LDA+U gives GdNi5 (P6/mmm) (under uniaxial strain of +3% in the [11-20] direction, other dimensions fixed) a density of states within about 0.2 eV of the Fermi level of 1.160 states/eV per atom, a spin polarisation near the Fermi level of 19.12 % and a largest spin moment on one atom of 6.939 μB.

PET-MAD-S 1.6+D3(BJ) (machine-learned potential) gives BaCCd2Se (P3m1) a shear modulus (Hill average) of 32.78 GPa, a Young's modulus (Hill average) of 82.88 GPa, an elastic constant C11 of 95.61 GPa, an elastic constant C12 of 32.48 GPa, an elastic constant C13 of 41.84 GPa and an elastic constant C33 of 106.0 GPa.

LDA predicts that face-centered cubic Cu (ε_biax = +0.8% in the (001) plane) has a calculated band gap of 0.0 eV. Experimentally, unstrained Cu (Fm-3m) has a band gap of 0 eV (a metal, no gap).

r²SCAN+rVV10 gives L12 NbRu3 (Pm-3m) a volume of 14 Å³ per atom.